Simulation summary

## LaY2Au2Zn (I4mm)
MACE-MPA-0 (machine-learned potential) results
atomic volume: 24.6 Å3/atom

## Rb2LiScCl6 (Fm-3m)
GGA-PBEsol results
atomic volume: 25.0 Å3/atom

## CaLa2SnO6 (R3)
DFT-LDA results
atomic volume: 14.0 Å3/atom

## VNiSi (Imma)
HSE results
atomic volume: 11.5 Å3/atom

## ordered TaW0.5Mo0.5 (P4/mmm)
GGA-PBEsol results
atomic volume: 16.4 Å3/atom

## PbGe2Si2 (R3m)
HSE results
atomic volume: 24.8 Å3/atom

## BiNbO4 (C2)
optB88-vdW results
atomic volume: 15.7 Å3/atom
experimental value: BiNbO4 (P-1): volume 13.55 Å³/atom (diffraction)

## ordered TiPdGe0.5Si0.5 (R3m), (0001) biaxial strain, ε = +1.2%
r²SCAN results
atomic volume: 17.2 Å3/atom

## CsAlSi (P-6m2)
GAM results
atomic volume: 33.1 Å3/atom

## Sr2AgGa (Fm-3m)
MACE-MPA-0 (machine-learned potential) results
atomic volume: 31.1 Å3/atom

## YInSe2 (R3m)
GGA-PBEsol results
remark: doubtful: it relaxed to a cell whose proportions differ from the given one's by over 8%
atomic volume: 27.3 Å3/atom

## Ca2HgO2Cl2 (C2/m)
r²SCAN results
atomic volume: 20.7 Å3/atom

## Cu3ZnGa2 (P4/mmm)
MACE-MPA-0 (machine-learned potential) results
atomic volume: 13.7 Å3/atom

## MoZr2TiN4 (Cmmm)
HSE results
atomic volume: 10.8 Å3/atom

## TaV3P2 (I4mm)
MS-B86bl results
atomic volume: 13.4 Å3/atom

## MnPd3 (R-3m)
GGA-PBEsol results
atomic volume: 14.3 Å3/atom
experimental value: MnPd3 (I4/mmm): volume 14.83 Å³/atom (diffraction)